Computed values

Formula  Symmetry  System  experiment  Theory  Result
PbGeBi2  R3m  -  -  PBE+D3(BJ)+SOC  calculated band-gap energy 0.00 eV
InGa4Sb5  R3m  -  -  DFT (PBEsol)  unit cell dimension a 4.383 angstrom; cell length c 53.67 angstrom; ρ 5.593 g cm⁻³; mean NN distance 2.660 angstrom; minimum distance from Ga to its nearest neighbors 2.641 angstrom; longest Ga–neighbour distance in the first coordination sphere 2.670 angstrom
BaSr2Ti3O9  P-3m1  (0001) plane strained biaxially by +0.75%  -  rigid-ion Morse (force field)  strain energy per atom 1.606 meV per atom; average of the two in-plane principal stresses (tension taken as positive) 2.747 GPa
AgCoAl  R3m  -  -  SevenNet-l3i5 (machine-learned potential)  Voigt–Reuss–Hill shear modulus 38.94 GPa; Young's modulus (Voigt–Reuss–Hill average) 106.4 GPa; elastic stiffness c11 168.3 GPa; elastic stiffness c12 107.1 GPa; elastic stiffness c13 101.5 GPa; elastic stiffness c33 251.2 GPa
WReS3Te  P2_1/m  -  -  rVV10  mean atomic volume 20.6 Å³ per atom
Ni2Zn2SbAs  P4mm  -1.5% uniaxial strain along [001], other dimensions held  -  DFT (PBE)  mean density of states in a window of roughly ±0.2 eV centred on EF 0.395 states/eV per atom
TiZrO4  R-3m  -  TiZrO4 (alloy, Pbcn): band gap = 3.65 eV (diffuse reflectance at room temperature)  HSE06 hybrid DFT  calculated minimum direct band gap 3.378 eV
In4AlP2Sb3  Imm2  (001) plane strained biaxially by +1%  -  r2SCAN meta-GGA  mean atomic volume 30.2 Å³ per atom
RhCu2Al2  R3m  -  -  LAK  mean density of states in a window of roughly ±0.2 eV centred on EF 0.431 states/eV per atom
Co4N  Pm-3m  -  -  PET-OMat-S (machine-learned potential)  Voigt–Reuss–Hill shear modulus 99.12 GPa; Young's modulus (Voigt–Reuss–Hill average) 257.4 GPa; elastic stiffness c11 386.8 GPa; elastic stiffness c12 125.9 GPa; elastic stiffness c44 82.40 GPa
Al2InGaSe6  P-6m2  -  -  DFT (PBEsol)  calculated band-gap energy 0.00 eV
Ru2CoNi  P3m1  -  -  PET-OMat-S (machine-learned potential)  elastic stiffness c44 97.17 GPa; Poisson's ratio (Voigt–Reuss–Hill average) 0.283; longitudinal wave velocity of the polycrystalline aggregate 6.024 km/s; transverse elastic wave velocity in the polycrystal 3.312 km/s; Debye temperature (elastic) 473.3 K